Simulation summary

## LaCu4Ga (Cmmm)
r²SCAN results
volume per atom: 16.1 Å³ per atom

## ScGaAl2N4 (Pm), -0.5% isotropic strain within the (100) plane
PET-OMat-S (machine-learned potential) results
volume per atom: 11.8 Å³ per atom

## CuZn2AlSe4 (I-42m)
GGA-PBEsol results
volume per atom: 21.8 Å³ per atom

## MnPdNi2 (C2/m)
HSE03 results
remark: doubtful: it relaxed to a cell whose proportions differ from the given one's by over 8%
volume per atom: 13.4 Å³ per atom

## Hf3ZrGeSi (C2)
SG4 results
volume per atom: 18.7 Å³ per atom

## Sr2Ca2Zn2BiAs3 (Cm)
r2SCAN+D3(BJ)-ATM results
volume per atom: 26.1 Å³ per atom

## SrZrGe2O7 (C2)
GGA-PBEsol results
volume per atom: 13.9 Å³ per atom

## B3As2Sb (Imm2), -1.2% biaxial strain in the (010) plane
PET-OMat-S (machine-learned potential) results
volume per atom: 15.1 Å³ per atom

## HfW4Se10 (P-3m1)
rVV10 results
volume per atom: 22.1 Å³ per atom

## WP2 (Cmc21), +2% biaxial strain in the (001) plane
HSE results
volume per atom: 14.9 Å³ per atom
measured: unstrained WP2 (Cmc21): volume = 14.64 Å³/atom (diffraction)

## Ta3Ir5 (Amm2), under an applied pressure of 12 GPa
r2SCAN+SOC results
volume per atom: 14.8 Å³ per atom

## ScZrBi (I4/mmm)
TM results
volume per atom: 23.8 Å³ per atom